First-principles data

Compound & Space group & Case & experimental value & Method & Remark & Ionization energy [eV] \\
\hline
InCsTe$_3$ (010) & No. 14 & 13.3 Å thick layer & - & DFT-LDA & - & 4.35 \\
ZnSe (zinc selenide) & - & (110) slab, ca. 10 Å thick, outermost selenium exchanged for oxygen & - & revTPSS & - & 5.22 \\
AlN (aluminum nitride) & - & (001) slab, film thickness ~10 Å & - & DFT-LDA & - & 4.95 \\
ScCl3 & - & sheet & - & r²SCAN+D3(BJ) & - & 8.61 \\
InSbSeTe$_2$ & No. 160 & two-dimensional structure, thickness of 3 layers & - & revPBE+D3(BJ) & doubtful & 5.08 \\
InP & - & (110) film, about 13 Å thick & - & HSE06@PBE & - & 5.57 \\
Cd2Zn3S4Se & R3m & (11-20) surface, 4.0 Å film & - & DFT-LDA & - & 6.09 \\
GeSn2N4 & P21/m & (010) surface, 6.6 Å film & - & r²SCAN+D3(BJ) & - & 6.07 \\
Ga6Te5S & - & sheet & - & HSE06@PBE & doubtful & 5.89 \\
BiSbSeTe$_2$ & No. 160 & two-dimensional structure, thickness of 3 layers & - & PBE+D3(BJ) & doubtful & 4.91 \\
Si$_2$CGe (11$\bar{2}$0) & No. 156 & 6.8 Å thick layer & - & DFT-LDA & - & 4.79 \\
beta-silver telluride (001) & - & 15.5 Å thick layer & - & RPBE & - & 3.92 \\
Zn$_2$MgS$_2$Se (11$\bar{2}$0) & No. 156 & 7.8 Å thick layer & - & PBE0@PBE & - & 7.17 \\
TaNO & C2/m & (001) surface, 12.8 Å film & - & DFT (PBEsol) & - & 6.10 \\
MoWO$_6$ & No. 26 & two-dimensional structure, layer count 1 & - & HSE06@PBE & doubtful & 9.93 \\
SiGe$_5$ (100) & No. 119 & 4.0 Å layer with hydrogen surface passivation & - & HSE06@PBE & - & 5.28 \\
Sb2Te3 & R-3m & sheet, 1 layer & - & LAK & - & 4.79 \\
zinc-blende GaP & F-43m & (110) surface, 15.4 Å film & ionisation energy = 6.01 eV ((110) face) & HSE06@PBE & - & 5.74 \\
Al$_2$InSb$_3$ (11$\bar{2}$0) & No. 156 & 4.5 Å thick layer & - & PBE0@PBE & - & 5.71 \\
chalcopyrite CuGaSe2 & I-42d & (110) surface, 7.9 Å film & - & DFT (PBEsol) & - & 5.16 \\
ZrSi3O8 & Cmmm & (100) surface, 9.1 Å film & - & rSCAN & - & 7.21 \\
2H-tin disulfide & No. 164 & two-dimensional structure, thickness of 4 layers & SnS2 (P-3m1): ionisation energy = 6.44 eV (single crystal, 300 K, slight surface contamination, possible band bending, XPS) & RPBE+D3(BJ) & - & 6.80 \\
CrOBr & - & sheet & - & DFT (PBE) & - & 5.33 \\
InS (indium monosulfide) & No. 12 & two-dimensional structure, layer count 1 & - & HSE06@PBE & - & 6.22 \\